Simulation summary

Within GGA-PBEsol, SnAu₂CO (space group Amm2) is found to have a crystallographic density Dx of 11.35 g/cm³, an average nearest-neighbor distance ⟨dNN⟩ of 2.050 Å, an a-axis lattice constant of 10.65 Å, a lattice parameter b of 2.626 Å, a cell parameter along the c axis of 11.32 Å and a mean bond length between the Sn site and its 9 nearest neighbours of 2.978 Å.

Within GGA-PBE, Ag2ClBr (space group Imma) is found to have a crystallographic density Dx of 5.848 g/cm³, an average nearest-neighbor distance ⟨dNN⟩ of 2.846 Å, an a-axis lattice constant of 8.103 Å, a lattice parameter b of 11.47 Å and a cell parameter along the c axis of 8.090 Å.

LaScCO (space group R3m) was studied in GGA-PBEsol, where its crystallographic density Dx equals 5.877 g/cm³, its average nearest-neighbor distance ⟨dNN⟩ equals 2.395 Å, its a-axis lattice constant equals 3.459 Å, its cell parameter along the c axis equals 17.33 Å and its mean bond length between the Sc site and its 6 nearest neighbours equals 2.357 Å.

B₂CO (space group P3m1) was studied in rev-vdW-DF2, where its crystallographic density Dx equals 2.762 g/cm³, its average nearest-neighbor distance ⟨dNN⟩ equals 1.571 Å, its a-axis lattice constant equals 2.616 Å, its cell parameter along the c axis equals 5.032 Å and its mean bond length between the O site and its 3 nearest neighbours equals 1.619 Å.

Within GGA-PBE, Al₃In₃Lu₂ (space group Pmm2) is found to have a crystallographic density Dx of 7.549 g/cm³, an average nearest-neighbor distance ⟨dNN⟩ of 2.988 Å, an a-axis lattice constant of 4.361 Å, a lattice parameter b of 6.237 Å, a cell parameter along the c axis of 6.269 Å and a mean bond length between the Al site and its 12 nearest neighbours of 3.084 Å.

Within GGA-PBEsol, hcp palladium is found to have a crystallographic density Dx of 12.11 g/cm³, an average nearest-neighbor distance ⟨dNN⟩ of 2.718 Å, an a-axis lattice constant of 2.718 Å, a cell parameter along the c axis of 4.563 Å and a mean bond length between the Pd site and its 12 nearest neighbours of 2.744 Å. Experiment gives Pd (Fm-3m) a density of 12.02 g/cm³ (at STP).

AgIn₂Au₃ (space group C2/m) was studied in r²SCAN, where its crystallographic density Dx equals 13.04 g/cm³ and its lattice parameter β (conventional cell) equals 123.1 deg.

Within GGA-PBEsol, Al₃In (space group P6̄m2) is found to have a crystallographic density Dx of 4.331 g/cm³, an average nearest-neighbor distance ⟨dNN⟩ of 2.864 Å, an a-axis lattice constant of 2.975 Å, a cell parameter along the c axis of 9.793 Å and a mean bond length between the In site and its 12 nearest neighbours of 3.067 Å.

Within GGA-PBEsol, Zn₄As₃ (space group R3̄m) is found to have a crystallographic density Dx of 6.587 g/cm³, an average nearest-neighbor distance ⟨dNN⟩ of 2.557 Å, an a-axis lattice constant of 3.752 Å, a cell parameter along the c axis of 30.17 Å and a mean first-shell distance ⟨R⟩ for the Zn site of 2.594 Å.

Ni₆TaHf (space group P6̄m2) was studied in GGA-PBEsol, where its crystallographic density Dx equals 12.19 g/cm³, its average nearest-neighbor distance ⟨dNN⟩ equals 2.493 Å, its a-axis lattice constant equals 5.131 Å, its cell parameter along the c axis equals 4.252 Å and its mean bond length between the Ta site and its 12 nearest neighbours equals 2.590 Å.

Within GGA-PBEsol, NbZrSr₂O₆ (space group P4/m) is found to have a crystallographic density Dx of 5.679 g/cm³, an average nearest-neighbor distance ⟨dNN⟩ of 2.146 Å, an a-axis lattice constant of 5.686 Å, a cell parameter along the c axis of 4.119 Å and a mean bond length between the Nb site and its 6 nearest neighbours of 2.027 Å.

TiHf2ZrSi4 (space group Pmmm) was studied in GGA-PBEsol, where its crystallographic density Dx equals 7.687 g/cm³, its average nearest-neighbor distance ⟨dNN⟩ equals 2.690 Å, its a-axis lattice constant equals 3.805 Å, its lattice parameter b equals 4.506 Å, its cell parameter along the c axis equals 7.666 Å and its mean bond length between the Zr site and its 12 nearest neighbours equals 2.856 Å.

TaYB₄ (space group Pmmm) was studied in GGA-PBEsol, where its crystallographic density Dx equals 8.532 g/cm³, its average nearest-neighbor distance ⟨dNN⟩ equals 2.029 Å, its a-axis lattice constant equals 3.144 Å, its lattice parameter b equals 3.514 Å, its cell parameter along the c axis equals 5.516 Å and its mean bond length between the Ta site and its 12 nearest neighbours equals 2.507 Å.

Within GGA-PBEsol, indium niobate (space group Cmmm) is found to have a crystallographic density Dx of 6.131 g/cm³, an average nearest-neighbor distance ⟨dNN⟩ of 1.998 Å, an a-axis lattice constant of 6.750 Å, a lattice parameter b of 6.970 Å, a cell parameter along the c axis of 3.128 Å and a mean bond length between the In site and its 6 nearest neighbours of 2.151 Å.

La2Sc2PbSi (space group I4mm) was studied in GGA-PBEsol, where its crystallographic density Dx equals 6.256 g/cm³, its average nearest-neighbor distance ⟨dNN⟩ equals 3.017 Å, its a-axis lattice constant equals 4.418 Å, its cell parameter along the c axis equals 16.40 Å and its mean bond length between the Pb site and its 9 nearest neighbours equals 3.208 Å.

GaRhHf₂ (space group Pmmm) was studied in GGA-PBEsol, where its crystallographic density Dx equals 12.77 g/cm³, its average nearest-neighbor distance ⟨dNN⟩ equals 2.830 Å, its a-axis lattice constant equals 3.095 Å, its lattice parameter b equals 3.643 Å, its cell parameter along the c axis equals 6.107 Å and its mean bond length between the Hf site and its 12 nearest neighbours equals 2.916 Å.

Within GGA-PBE, AlNb2AsS4 (space group P-3m1) is found to have a crystallographic density Dx of 4.582 g/cm³, an average nearest-neighbor distance ⟨dNN⟩ of 2.451 Å, an a-axis lattice constant of 3.268 Å, a cell parameter along the c axis of 16.30 Å and a mean bond length between the Al site and its 2 nearest neighbours of 2.399 Å.

Within GGA-PBE, InYN₂ (space group Imm2) is found to have a crystallographic density Dx of 6.871 g/cm³, an average nearest-neighbor distance ⟨dNN⟩ of 2.355 Å, an a-axis lattice constant of 4.848 Å, a lattice parameter b of 4.850 Å and a cell parameter along the c axis of 19.05 Å.

iron palladium (space group Pm3̄m) was studied in GGA-PBEsol (remark: not the ground state), where its crystallographic density Dx equals 9.994 g/cm³, its average nearest-neighbor distance ⟨dNN⟩ equals 2.597 Å, its a-axis lattice constant equals 2.999 Å and its min. NN distance for Pd equals 2.597 Å.

Within r²SCAN, K2TaBiO6 (space group Fm-3m) is found to have a crystallographic density Dx of 6.941 g/cm³, an average nearest-neighbor distance ⟨dNN⟩ of 2.171 Å, an a-axis lattice constant of 8.142 Å and a mean bond length between the Bi site and its 6 nearest neighbours of 2.091 Å.

Within PBE+D3(BJ), gallium bismuthide (space group P4/nmm) is found to have a crystallographic density Dx of 8.927 g/cm³, an average nearest-neighbor distance ⟨dNN⟩ of 2.948 Å, an a-axis lattice constant of 4.671 Å, a cell parameter along the c axis of 4.753 Å and a mean bond length between the Ga site and its 8 nearest neighbours of 3.126 Å.

Within GGA-PBE, palladium pernitride (space group I4₁/amd) is found to have a crystallographic density Dx of 5.858 g/cm³, an average nearest-neighbor distance ⟨dNN⟩ of 2.014 Å, an a-axis lattice constant of 3.935 Å, a cell parameter along the c axis of 9.845 Å and a mean bond length between the N site and its 3 nearest neighbours of 2.020 Å.

A15 GaNb₃ (space group Pm3̄n) was studied in GGA-PBEsol, where its crystallographic density Dx equals 8.633 g/cm³, its average nearest-neighbor distance ⟨dNN⟩ equals 2.634 Å, its a-axis lattice constant equals 5.118 Å and its mean bond length between the Ga site and its 12 nearest neighbours equals 2.861 Å. Experimentally, it has a = 5.163 Å.

Within GGA-PBEsol, Zn₂SSe (space group P3m1) (P3m1 order with 25% unlike pairs) is found to have a crystallographic density Dx of 4.826 g/cm³, an average nearest-neighbor distance ⟨dNN⟩ of 2.360 Å, an a-axis lattice constant of 3.885 Å and a cell parameter along the c axis of 25.46 Å.

Within r²SCAN, cadmium indium sulfide (space group Aem2) is found to have a crystallographic density Dx of 4.262 g/cm³, an average nearest-neighbor distance ⟨dNN⟩ of 2.465 Å, an a-axis lattice constant of 8.101 Å, a lattice parameter b of 8.065 Å and a cell parameter along the c axis of 11.22 Å. Measurements on CdIn2S4 (cadmoindite, Fd-3m) find a density of 4.85 g/cm³ (given as specific gravity).

calcite-type vanadium borate was studied in GGA-PBEsol, where its crystallographic density Dx equals 4.120 g/cm³, its average nearest-neighbor distance ⟨dNN⟩ equals 1.510 Å, its a-axis lattice constant equals 4.609 Å, its cell parameter along the c axis equals 14.43 Å and its mean bond length between the V site and its 6 nearest neighbours equals 2.016 Å. As measured, it has a = 4.573, c = 14.32 Å (diffraction).

VInAg₂O₅ (space group P4mm) was studied in GGA-PBE, where its crystallographic density Dx equals 6.129 g/cm³, its average nearest-neighbor distance ⟨dNN⟩ equals 2.067 Å, its a-axis lattice constant equals 3.912 Å, its cell parameter along the c axis equals 8.170 Å and its mean bond length between the V site and its 5 nearest neighbours equals 1.923 Å.

monoclinic ZrO2 (space group P21/c) was studied in r²SCAN, where its crystallographic density Dx equals 5.778 g/cm³, its average nearest-neighbor distance ⟨dNN⟩ equals 2.087 Å, its a-axis lattice constant equals 5.154 Å, its lattice parameter b equals 5.226 Å, its cell parameter along the c axis equals 5.331 Å and its lattice parameter β (conventional cell) equals 99.41 deg. Experiment gives it a density of 5.68 g/cm³ (α) and a = 5.147, b = 5.205, c = 5.319 Å (powder XRD, on the paper's own axes).

Within GGA-PBEsol, GaIn₃As₃Sb (space group Pm) is found to have a crystallographic density Dx of 5.578 g/cm³, an average nearest-neighbor distance ⟨dNN⟩ of 2.579 Å, an a-axis lattice constant of 7.461 Å, a lattice parameter b of 4.301 Å, a cell parameter along the c axis of 7.481 Å and a lattice parameter β (conventional cell) of 109.4 deg.

NbK₂Cl₃Br₃ (space group R3m) was studied in GGA-PBE, where its crystallographic density Dx equals 3.043 g/cm³, its average nearest-neighbor distance ⟨dNN⟩ equals 2.746 Å, its a-axis lattice constant equals 7.390 Å, its cell parameter along the c axis equals 17.90 Å and its mean bond length between the Nb site and its 6 nearest neighbours equals 2.502 Å.

Within LDA, SnTiSr₂O₆ (space group P4mm) is found to have a crystallographic density Dx of 5.891 g/cm³, an average nearest-neighbor distance ⟨dNN⟩ of 2.078 Å, an a-axis lattice constant of 5.565 Å, a cell parameter along the c axis of 3.985 Å and a mean bond length between the Sr site and its 8 nearest neighbours of 2.753 Å.

SbBAs₂ (space group P3̄m1) was studied in rev-vdW-DF2, where its crystallographic density Dx equals 5.997 g/cm³, its average nearest-neighbor distance ⟨dNN⟩ equals 2.322 Å, its a-axis lattice constant equals 3.594 Å, its cell parameter along the c axis equals 13.99 Å and its mean bond length between the As site and its 3 nearest neighbours equals 2.438 Å.